We ran SevenNet-0 (machine-learned potential) on Mg2Pb3Se3S2 (Imm2) (+0.75% uniaxial strain along [100]) and found that its volume per atom is 25 Å3/atom.
We ran optPBE-vdW on CsRbLi2Br4 (Imm2) (+3.6% shear strain between [100] and [010]) (remark: doubtful) and found that its directionally averaged hole effective mass (harmonic mean) is 1.302 mₑ.
We ran LDA+U on FeLa2LiO6 (R-3, no. 148) (+0.75% [0001] uniaxial strain) (remark: not the ground state) and found that its volume per atom is 11 Å3/atom.
We ran PBEsol+DMFT on Co5CuTa6 (Immm, no. 71) and found that its maximum dynamically screened moment of a d shell in the paramagnetic state is 0.824 μ_B, its largest instantaneous d-shell magnetic moment is 1.587 μ_B and its quasiparticle mass enhancement 1/Z is 1.952.
We ran optPBE-vdW on molybdenum monoboride (I4_1/amd, no. 141) and found that its enthalpy of formation is -0.5 eV atom⁻¹. When it is measured, the formation enthalpy is -103.9 kJ/mol (powder, 298 K).
We ran rev-vdW-DF2 on C2I4O2Pt2 (C2/c) (at 2 GPa) and found that its volume per atom is 25 Å3/atom.
We ran GGA-PBEsol on CrTiF5 (Immm) and found that its near-Fermi-level density of states (DOS, window half-width ≈ 0.2 eV) is 0.551 states/eV per atom, its near-E_F spin polarization is 100 % and its maximum spin magnetic moment on a single atom is 3.339 μ_B.
When Ag8CuSn3 (P3m1) (at 0.5 GPa) is calculated with r²SCAN+D3(BJ) (remark: doubtful), the near-Fermi-level density of states (DOS, window half-width ≈ 0.4 eV) is 0.341 states/eV per atom.
We ran GGA-PBEsol on Cu3Ga2Pt3 (Pmmm, no. 47) and found that its enthalpy of formation is -0.4 eV atom⁻¹.
When PtSe3Sn (P1, no. 1) (Cm atomic arrangement) is calculated with r²SCAN+rVV10, the density is 7.696 g/cm³ and the mean nearest-neighbour distance is 2.532 Å.
We ran GGA-PBEsol on Co2Ni9As (P4/mmm) and found that its volume per atom is 11 Å3/atom.
When SiO2 (P1) (+2% uniaxial strain along [100], other dimensions held) is calculated with r²SCAN, the elastic strain energy is 2.512 meV/atom and the tension-positive uniaxial stress is 2.717 GPa.